Computed values

Experiment gives GaS (3-layer polytype, R-3m) a band gap of 2.55 eV (film, room-temperature photoluminescence). We ran G0W0@r2SCAN on gallium(II) sulfide [#166] and found that its calculated electronic energy gap E_g in the G0W0 approximation is 2.73 eV.